SnZr2HfO8 in P-42m was studied in PBEsol, where its GH equals 55.76 GPa, its Hill Young's modulus EH equals 154.7 GPa, its second-order elastic constant C11 equals 383.2 GPa, its second-order elastic constant C12 equals 143.9 GPa and its second-order elastic constant C13 equals 158.4 GPa. Within PET-OMAD-S (machine-learned potential), NaCsS in P-6m2 is found to have a GH of 10.20 GPa, a Hill Young's modulus EH of 26.36 GPa, a second-order elastic constant C11 of 42.71 GPa, a second-order elastic constant C12 of 23.17 GPa, a second-order elastic constant C13 of 7.00 GPa and a second-order elastic constant C33 of 35.78 GPa. Within PBEsol, marcasite-type OsSb2 is found to have a GH of 94.55 GPa, a Hill Young's modulus EH of 232.8 GPa, a Poisson's ratio (Hill) of 0.231, a longitudinal sound velocity vl (polycrystalline) of 4.895 km/s and a transverse elastic wave velocity in the polycrystal of 2.895 km/s. SnCd3Te4 in I-42m was studied in PET-OMat-S (machine-learned potential) (remark: doubtful: the cell is unstable against strain in DFT), where its GH equals 6.57 GPa, its Hill Young's modulus EH equals 18.44 GPa, its second-order elastic constant C11 equals 40.47 GPa, its second-order elastic constant C12 equals 28.08 GPa, its second-order elastic constant C13 equals 27.38 GPa and its second-order elastic constant C33 equals 40.72 GPa. SnZrHfN in P-6m2 was studied in MACE-MPA-0 (machine-learned potential), where its GH equals 74.61 GPa, its Hill Young's modulus EH equals 194.0 GPa, its second-order elastic constant C11 equals 248.6 GPa, its second-order elastic constant C12 equals 113.8 GPa, its second-order elastic constant C13 equals 121.4 GPa and its second-order elastic constant C33 equals 245.8 GPa. BaCuYSe3 in P21/m was studied in PBEsol, where its GH equals 28.28 GPa, its Hill Young's modulus EH equals 71.22 GPa, its Poisson's ratio (Hill) equals 0.259, its longitudinal sound velocity vl (polycrystalline) equals 3.938 km/s and its transverse elastic wave velocity in the polycrystal equals 2.245 km/s. NaK2I3 in P-3m1 was studied in PET-OMat-S (machine-learned potential), where its GH equals 6.30 GPa, its Hill Young's modulus EH equals 16.00 GPa, its second-order elastic constant C11 equals 18.48 GPa, its second-order elastic constant C12 equals 7.29 GPa, its second-order elastic constant C13 equals 8.29 GPa and its second-order elastic constant C33 equals 19.24 GPa. Within MACE-MPA-0 (machine-learned potential), GaNiLa2 in P4/mmm is found to have a GH of 15.06 GPa, a Hill Young's modulus EH of 41.14 GPa, a second-order elastic constant C11 of 75.04 GPa, a second-order elastic constant C12 of 32.35 GPa, a second-order elastic constant C13 of 44.99 GPa and a second-order elastic constant C33 of 65.66 GPa. MgLi2GeS2Se2 in C2 was studied in PET-OMAD-S (machine-learned potential), where its GH equals 15.55 GPa, its Hill Young's modulus EH equals 41.22 GPa, its Poisson's ratio (Hill) equals 0.326, its longitudinal sound velocity vl (polycrystalline) equals 4.364 km/s, its transverse elastic wave velocity in the polycrystal equals 2.220 km/s and its Debye temperature from elastic constants equals 264.7 K. Within MACE-MPA-0 (machine-learned potential), AuSr2O4 in I4/mmm is found to have a GH of 43.50 GPa, a Hill Young's modulus EH of 112.8 GPa, a second-order elastic constant C11 of 152.8 GPa, a second-order elastic constant C12 of 45.77 GPa, a second-order elastic constant C13 of 59.34 GPa and a second-order elastic constant C33 of 208.6 GPa. InP in P42/mnm was studied in PBEsol, where its GH equals 21.17 GPa, its Hill Young's modulus EH equals 56.94 GPa, its energy difference ΔE with respect to the zincblende phase equals 68.87 meV atom⁻¹, its Poisson's ratio (Hill) equals 0.345 and its theoretical Vickers hardness (Hv, empirical model) equals 3.197 GPa. In the lab, InP (F-43m) shows a shear modulus of 34.3 GPa (isotropic average of measured elastic constants), a Young's modulus of 86 GPa, a Poisson's ratio of 0.36 and a nanoindentation hardness of 5.1 GPa. Al7Ru2 in P-31m was studied in PET-OMat-S (machine-learned potential), where its GH equals 41.82 GPa, its Hill Young's modulus EH equals 112.5 GPa, its second-order elastic constant C11 equals 158.1 GPa, its second-order elastic constant C12 equals 110.1 GPa, its second-order elastic constant C13 equals 73.66 GPa and its second-order elastic constant C33 equals 269.8 GPa. Ga3CuSb2Te2 in P-4m2 was studied in PBEsol, where its GH equals 27.90 GPa, its Hill Young's modulus EH equals 71.30 GPa, its second-order elastic constant C11 equals 95.18 GPa, its second-order elastic constant C12 equals 23.83 GPa, its second-order elastic constant C13 equals 41.17 GPa and its second-order elastic constant C33 equals 78.23 GPa. Within PET-OMat-S (machine-learned potential), ZnK2RbCsSb2 in R3m is found to have a GH of 2.68 GPa, a Hill Young's modulus EH of 7.41 GPa, a second-order elastic constant C11 of 18.37 GPa, a second-order elastic constant C12 of 5.32 GPa, a second-order elastic constant C13 of 6.06 GPa and a second-order elastic constant C33 of 22.92 GPa. Hf2GeS4Se2 in Cm was studied in SevenNet-0+D3(BJ) (machine-learned potential), where its GH equals 19.62 GPa, its Hill Young's modulus EH equals 49.29 GPa and its Poisson's ratio (Hill) equals 0.256. Within PET-OMat-S (machine-learned potential), AgYLaNa in P4mm is found to have a GH of 11.95 GPa, a Hill Young's modulus EH of 29.90 GPa, a second-order elastic constant C11 of 42.66 GPa, a second-order elastic constant C12 of 6.13 GPa, a second-order elastic constant C13 of 15.75 GPa and a second-order elastic constant C33 of 22.81 GPa.